Calculated properties

According to r2SCAN, CrOCl (space group Pmmn) has a K0 of 37 GPa. In the lab, it shows a bulk modulus of 29 GPa (orthorhombic FeOCl-type layered ambient phase, single crystal, single-crystal x-ray diffraction in diamond anvil cell). According to r2SCAN+D4, Ni₅Pr (space group P6/mmm) has a lattice constant a of 4.928 Å and a cell parameter along the c axis of 3.918 Å. When it is measured, a = 4.968, c = 3.973 Å (D2d).